Simulation summary

PET-MAD-S 1.6 (machine-learned potential) predicts that AgAs<sub>4</sub>Ba<sub>3</sub>Li<sub>3</sub>Sr [#8] has a formation energy from the elements of -1.14 eV atom⁻¹.
DFT-HSE06 gives BiGa<sub>2</sub>Rh<sub>4</sub>SbTa<sub>4</sub> [#82] (remark: without LO-TO splitting) a highest optical phonon frequency at Γ of 245 1/cm.
HISS predicts that Ag<sub>3</sub>Mg<sub>2</sub>Si<sub>4</sub>Sr<sub>2</sub>Zn [#8] has an electronic density of states near the Fermi level (within about 0.4 eV) of 0.314 states/eV per atom.
As measured, unstrained AgC2K (P4/mmm) has a highest zone-centre phonon of 1963 cm⁻¹ (Raman). DFT (LDA) predicts that AgC<sub>2</sub>K [#123] (-2.25% biaxial strain parallel to (110), zero out-of-plane strain) (remark: without LO-TO splitting) has a highest optical phonon frequency at Γ of 2088 1/cm.
MACE-MPA-0 (machine-learned potential) gives Cs2Mg2Si2O7 [P-31m] a formation energy from the elements of -2.51 eV atom⁻¹.
DFT-HSE06 gives NaAg3ZrSe4 [P-43m] a calculated band gap E<sub>g</sub> of 2.18 eV.
DFT-r2SCAN gives AuCuF<sub>6</sub> [#148] (+4.5% shear, axes [0001] and [11-20]) (remark: without LO-TO splitting) a highest optical phonon frequency at Γ of 570 1/cm.
AM05 predicts that Cu<sub>3</sub>In<sub>3</sub>Pd<sub>2</sub> [#189] (remark: doubtful: it includes the strain energy of another functional's geometry) has a formation energy from the elements of -0.16 eV atom⁻¹.
DFT-PBEsol predicts that Fe<sub>2</sub>InRe [#225] (constrained to the MnFe<sub>2</sub>In lattice) (remark: without LO-TO splitting) has a highest optical phonon frequency at Γ of 253 1/cm.
LAK predicts that Cu<sub>3</sub>InY<sub>2</sub> [#99] (remark: doubtful: it includes the strain energy of another functional's geometry) has a formation energy from the elements of -0.16 eV atom⁻¹.
DFT-r2SCAN gives MgO<sub>2</sub>Zn [#115] ((001) in-plane biaxial strain of -1.5%) an E<sub>strained</sub> − E<sub>unstrained</sub> of 1.973 meV atom⁻¹ and an average in-plane normal stress (+ tensile, − compressive) of -1.823 GPa.
PET-OMat-S (machine-learned potential) gives AlPd<sub>2</sub>SbZr<sub>2</sub> [#122] an elastic stiffness coefficient c<sub>44</sub> of 59.67 GPa, a VRH Poisson's ratio of 0.294, a polycrystalline longitudinal sound velocity of 5.146 km/s, an aggregate shear-wave velocity V<sub>S</sub> of 2.779 km/s and an elastic-constant Debye temperature T<sub>D</sub> of 335.5 K.